Calculated properties

- HgNa₂Se₂ in I4/mmm: GW (G0W0@r2SCAN) theoretical band gap 2.80 eV
- In₃Hf in Fmmm: DFT-HSE06 theoretical band gap 0.00 eV
- wurtzite InAs in P63mc, -1.6% uniaxial strain along [0001]: evGW0@r2SCAN theoretical band gap 0.47 eV [expt.: InAs (wurtzite, P63mc): band gap = 0.44 eV (nanostructure, 300 K, polarized photocurrent spectroscopy)]
- ScGa₅InN₇ in R3m: DFT-HSE06 theoretical band gap 2.20 eV